OFR2 gives Hf$_{3}$TaN$_{3}$ (space group R3m) (in the Hf$_{3}$ZrN$_{3}$ lattice) a density of states within about 0.2 eV of the Fermi level of 0.427 states/eV per atom.
PET-OMAD-S (machine-learned potential) gives Ti$_{2}$Co$_{3}$NiAl$_{6}$ (space group I4mm) a lowest optical phonon at the zone centre (negative if imaginary) of 149.2 cm⁻¹.
BLYP predicts that YAg$_{5}$ (space group F$\bar{4}$3m) has an energy of formation of -0.2 eV per atom.
rev-vdW-DF2 gives MoZr$_{2}$N (space group Immm) a density of states within about 0.2 eV of the Fermi level of 0.731 states/eV per atom and a mean Fermi velocity of 3.046 10⁵ m/s.
r2SCAN gives KBiIn$_{2}$I$_{5}$Cl (space group P1) a volume of 45 Å³ per atom.
LDA gives Ta$_{4}$C$_{2}$PS (space group P$\bar{6}$m2) a density of states within about 0.2 eV of the Fermi level of 0.365 states/eV per atom.
PET-OMAD-S (machine-learned potential) predicts that LaLu$_{3}$S$_{4}$TeSe (space group P1) has a shear modulus (Hill average) of 18.45 GPa, a Young's modulus (Hill average) of 48.20 GPa, a highest zone-centre vibration of the computed cell of 307.2 cm⁻¹, an energy of mixing from Lu4S4TeSe and La4S4TeSe in the C2/m structure of 6.387 meV/atom, a Poisson's ratio (Hill average) of 0.307 and a longitudinal speed of sound in a polycrystal of 3.350 km/s.
r2SCAN gives GaSb3As4 (space group P-3m1) a bulk modulus of 65 GPa.
TASK gives NaLaVO$_{4}$ (space group P4/nmm) (remark: not the ground state) a net moment of 0.1 μB per atom.
PET-OMat-S+D3(BJ) (machine-learned potential) gives LiTaOsPb (space group F$\bar{4}$3m) a longitudinal speed of sound in a polycrystal of 4.278 km/s, a transverse speed of sound in a polycrystal of 2.202 km/s and an elastic Debye temperature of 289.8 K.
PBEsol+D3 predicts that CsRb$_{2}$BiF$_{6}$ (space group R3) has a hole mass (harmonic mean over directions) of 2.696 m_e, a shear modulus (Hill average) of 8.36 GPa, a Young's modulus (Hill average) of 22.98 GPa, an elastic constant C11 of 56.78 GPa and an elastic constant C12 of 36.26 GPa.
optB86b-vdW predicts that LaHf$_{2}$Ni (space group P4/mmm) (remark: doubtful) has a mean Fermi velocity of 2.642 10⁵ m/s.
PBEsol gives PbCd$_{2}$S$_{3}$ (space group Imm2) (uniaxially strained by +3% along [001]) a volume of 28 Å³ per atom.
WC gives ZrAlSe (space group P4/nmm) (in the ZrGaSe lattice) a density of states within about 0.2 eV of the Fermi level of 0.483 states/eV per atom.
rev-vdW-DF2 gives 3R-WS2 (space group R3m) (+1.5% shear strain between [1-100] and [11-20]) (remark: doubtful: two programs disagree under rev-vdW-DF2) a lattice thermal conductivity along the c axis at 300 K of 3.208 W/(m K). Experimentally, unstrained WS2 (P63/mmc) has a thermal conductivity of 1.7 W/(m K) (along c, 295 K).
r2SCAN gives YZr$_{2}$Au (space group P4mm) (in the YZr$_{2}$Ni lattice) (remark: doubtful) a resistivity at 300 K of 133 μΩ cm.